At the r²SCAN-L level, silver antimonate (space group C2/m) shows a V/N of 14 Å³ per atom. In experiments on AgSbO3 (Fd-3m), the volume is 13.44 Å³/atom (298 K, diffraction).
At the r2SCAN level, Ti<sub>3</sub>MoSi<sub>2</sub> (space group Fmm2) shows a V/N of 15 Å³ per atom.
At the SevenNet-l3i5 (machine-learned potential) level, Ga3Al2Bi3Sb2 (space group C2) shows a V/N of 32 Å³ per atom.
According to PBEsol, WMoRuPt (space group Pmmm) has a V/N of 15 Å³ per atom.
According to LDA, VCuAl<sub>2</sub> (space group P4/mmm) has a V/N of 13 Å³ per atom.
At the HISS level, VTiTaC<sub>3</sub> (space group C2) shows a V/N of 10 Å³ per atom.
At the rev-vdW-DF2 level, 2H-tungsten diselenide (space group P6<sub>3</sub>/mmc) (-1% uniaxial strain along [11-20]) shows a V/N of 20 Å³ per atom. Experimentally, unstrained WSe2 (P63/mmc) has a volume of 20.26 Å³/atom (diffraction).
At the HSE06 level, InGa<sub>3</sub>P<sub>2</sub>As<sub>2</sub> (space group P3m1) (at 1 GPa) shows a V/N of 23 Å³ per atom.
At the PBEsol level, Cd<sub>2</sub>SrWO<sub>6</sub> (space group C2/m) shows a V/N of 14 Å³ per atom.
At the BEEF-vdW level, AgAl<sub>4</sub> (space group R-3m) shows a V/N of 17 Å³ per atom.
At the r2SCAN level, magnesium zirconate (space group Imma) shows a V/N of 12 Å³ per atom.
At the PET-OMat-S (machine-learned potential) level, NaRhS<sub>2</sub> (space group P-3m1) shows a V/N of 18 Å³ per atom.
At the PBEsol level, RbGeP (space group R3m) shows a V/N of 26 Å³ per atom.
At the PBEsol level, Cs2NaLuF6 (space group Fm-3m) shows a V/N of 18 Å³ per atom.
At the r²SCAN+SOC level, Na<sub>2</sub>Ag<sub>2</sub>Al (space group Immm) shows a V/N of 23 Å³ per atom.
According to MACE-MPA-0 (machine-learned potential), normal spinel magnesium aluminate has a V/N of 10 Å³ per atom. Experimentally, it has a volume of 9.45 Å³/atom (diffraction).